Simulation summary

HSE06+D3 run on beta-PbO (Pbcm), -0.8% uniaxial strain along [001] finished: computed minimum direct energy gap = 3.470 eV, strain energy = 0.379 meV atom⁻¹, σ (uniaxial, tension positive) = -0.672 GPa [expt.: unstrained PbO (P4/nmm): smallest direct gap 2.84 eV (300 K, optical absorption)]
r²SCAN run on SnIn2CdAs3P (Cc) finished: energy relative to the Cm ordering with 67% unlike pairs = 14.93 meV atom⁻¹